Simulation summary

compound & symmetry & case & experiment & theory & computed direct band gap [eV] \\
\hline
LaHgO$_6$I & #149 & - & - & HSE06 hybrid DFT & 3.453 \\
MgTe & P42/mnm & at 1.5 GPa & MgTe (F-43m) at ambient pressure: band gap 3.5 eV (quoted in the Experimental column of Table 1) & GW (G₀W₀@r²SCAN) & 4.197 \\
chalcopyrite CuGaS2 & I-42d & - & band gap 2.4 eV (chalcopyrite, direct) & DFT (PBEsol) & 0.803 \\
K5AuP2 & R-3m & - & - & HSE06 hybrid DFT & 1.853 \\